Computed values

CoVO3 in Cmcm
functional: PBEsol+U
magnetization M: 0.80 μ_B/atom

LaMnSi in #129, on the lattice of LaMnGe
functional: HSE06 hybrid DFT
density of electronic states g(E) within roughly 0.2 eV on either side of the Fermi level: 0.298 states/eV per atom
spin polarisation in the vicinity of the Fermi level: -75.19 %
maximum local spin moment: 4.394 μ_B
experiment: unstrained LaMnSi (P4/nmm): ordered moment = 3.27 μB (powder, for Mn, 1.4 K, neutron diffraction)

HfTaNbAl9 in #42
functional: r2SCAN meta-GGA
enthalpy of formation: -0.42 eV per atom

Eu4PtPd in #12
functional: PET-OMat-S (machine-learned potential)
remark: without LO-TO splitting
highest phonon wavenumber at q = 0 (without LO–TO splitting): 116 cm-1